Calculated properties

hybrid DFT (HSE06) predicts that Bi8Se3 [R-3m] has a calculated band-gap energy of 0.00 eV.
hybrid DFT (HSE06) gives RhC$_6$N$_6$H$_3$ [P-31m] ((0001) in-plane biaxial strain of -1.2%) a calculated E$_g$ (direct) of 7.123 eV, a m$_h$* (harmonic average over directions) of 2.658 m_0, an energy relative to the unstrained structure of 0.253 meV atom⁻¹ and a mean in-plane stress σ$_∥$ (positive = tensile) of -0.240 GPa.
hybrid DFT (HSE06) predicts that Cl$_4$I$_2$K$_2$Te [I4/m] has a mean atomic volume of 36.5 A^3/atom.
DFT (PBEsol) gives AgCu$_8$ [P-31m] a mean atomic volume of 12.0 A^3/atom.
DFT (PBEsol) gives O$_3$PtSr [P6$_3$/mmc] (remark: doubtful: the cell is unstable against strain in DFT) a second-order elastic constant C$_{11}$ of 151.6 GPa, a second-order elastic constant C$_{12}$ of 57.01 GPa, a second-order elastic constant C$_{13}$ of 45.26 GPa, a second-order elastic constant C$_{33}$ of 233.8 GPa and a second-order elastic constant C$_{44}$ of -32.82 GPa.
DFT (r2SCAN) predicts that 15R-SiC [R3m] (+1.6% uniaxial strain along [1-100]) has a m$_h$* (harmonic average over directions) of 0.687 m_0, an energy relative to the unstrained structure of 4.015 meV atom⁻¹ and a stress along the uniaxial loading direction (positive for tension) of 7.834 GPa. When unstrained SiC (phase not stated) is measured, the hole mass is 1 m_e.
PET-OMat-S (machine-learned potential) predicts that Cu4As6N12O [I-43m] (at 12 GPa) has a mean atomic volume of 12.1 A^3/atom.
MS2 gives Ca$_2$O$_6$ScTa [P4/mmm] (remark: doubtful) a m$_h$* (harmonic average over directions) of 1.371 m_0.
DFT (PBEsol) predicts that Cd3Dy [I4/mmm] (+2.4% uniaxial strain along [110], other dimensions held) (remark: doubtful: the cells may differ in a second way, such as a distortion that only some of them made, so their differences needn't come from the stated change) has a largest single-site spin moment (m$_{max}$) of 4.530 μB.
TM predicts that CaRuFeP2 [I-4m2] has a density of states within about 0.2 eV of the Fermi energy of 0.389 states/eV per atom.
hybrid DFT (HSE06) predicts that LaPtSn$_2$ [Cmcm] has a mean atomic volume of 24.4 A^3/atom.
r²SCAN+D3(BJ) predicts that C$_{14}$H$_{18}$Br$_2$N$_2$Pd [P-1] (pressurized to 4 GPa) has a first-shell C bond distance (max.) of 1.483 Å and a ΔV/V of -16.34 %.
TPSS gives Cr4BC [I422] (+1.6% biaxial strain in the (001) plane) a density of states within about 0.2 eV of the Fermi energy of 0.845 states/eV per atom.
MACE-MPA-0 (machine-learned potential) gives Ir$_3$Si$_2$ [P-3m1] ((0001) in-plane biaxial strain of +2%) a mean atomic volume of 14.6 A^3/atom.
WC predicts that AlFeH$_6$Na [P312] ((0001) in-plane biaxial strain of +0.75%) has a m$_h$* (harmonic average over directions) of 6.419 m_0.
HSE12s+SOC predicts that C$_4$H$_4$GaI$_3$N$_2$ [P-1] ((001) in-plane biaxial strain of -1.6%) has a calculated E$_g$ (direct) of 3.169 eV.
N12 predicts that As$_4$C$_2$ClFLa$_2$ [Pm] (remark: doubtful: the gap is so narrow that the bands may be inverted) has an effective mass of electrons of 0.72 m_0.
rev-vdW-DF2 gives TiSiC2 [R3m] a ΔE$_f$ of 0.35 eV atom⁻¹.
DFT (r2SCAN) predicts that body-centered tetragonal tin [I4/mmm] has a Debye temperature from elastic wave velocities of 101.6 K. As measured, Sn (I41/amd) has a Debye temperature of 200 K (compiled low-temperature limit).
DFT (r2SCAN) predicts that Na2HfCl4Br2 [C2/m] (remark: doubtful) has a m$_h$* (harmonic average over directions) of 2.128 m_0.
DFT (r2SCAN) gives InLa$_2$O$_2$ [I4/mmm] ((001) in-plane biaxial strain of +0.8%) a unit cell dimension a of 4.075 Å, a lattice parameter c of 14.75 Å, a crystal density of 5.758 g/cm³, an avg. NN distance r$_{NN}$ of 2.656 Å, a minimum first-shell distance around In of 3.798 Å and a first-shell In bond distance (max.) of 4.213 Å.
r²SCAN+D4 predicts that C14H12O8S4 [P-1] (at 3 GPa) has a calculated band-gap energy of 0.83 eV.
DD-RSH-CAM gives Br$_2$H$_2$Hf$_2$OTe [Pm] a calculated band-gap energy of 2.21 eV.
RPA@r²SCAN predicts that BaO$_4$Sr [C2/m] has a ΔE$_f$ of -2.14 eV atom⁻¹.
MACE-MPA-0 (machine-learned potential) predicts that BrNa$_6$O$_5$P [F-43m] has a ΔE$_f$ of -1.99 eV atom⁻¹.
DFT (PBEsol) gives CoIrTa [Pmmm] a density of states within about 0.4 eV of the Fermi energy of 0.617 states/eV per atom.
SevenNet-l3i5 (machine-learned potential) gives Al$_5$Ni$_3$Ti [Imm2] a Hill shear modulus of 26.00 GPa, a Young's modulus (Voigt–Reuss–Hill average) of 71.92 GPa, a polycrystalline Poisson's ratio ν (Hill average) of 0.383, a polycrystalline P-wave velocity of 5.663 km/s, a speed of sound (shear waves, polycrystal) of 2.467 km/s and a Debye temperature from elastic wave velocities of 332.7 K.
hybrid DFT (HSE06) gives RbCrS2O8 [P-3] (+2.4% shear strain between [0001] and [1-100]) a magnetic moment per atom of 0.25 Bohr magnetons per atom. Measurements on unstrained RbCrS2O8 (P-3) find a saturation moment per atom of 0.25 μB (powder, 1.8 K, magnetisation against field).
hybrid DFT (HSE06) predicts that Na4SO5 [I4] has a ΔE$_f$ of -1.47 eV atom⁻¹.
DFT (r2SCAN) predicts that YRu2Cd3 [P6/mmm] (at 10 GPa) has a mean atomic volume of 18.5 A^3/atom.
DFT (PBEsol) predicts that Br$_2$I$_2$Li$_2$Zn [P1] has a m$_h$* (harmonic average over directions) of 0.995 m_0, a Hill shear modulus of 5.98 GPa, a Young's modulus (Voigt–Reuss–Hill average) of 15.58 GPa, a polycrystalline Poisson's ratio ν (Hill average) of 0.304 and a polycrystalline P-wave velocity of 2.333 km/s.
DFT (r2SCAN) gives Ge$_3$V$_5$ [P6$_3$/mcm] (under biaxial strain of +3% in the (0001) plane, other dimensions fixed) (remark: doubtful) a magnetic moment per atom of 0.35 Bohr magnetons per atom.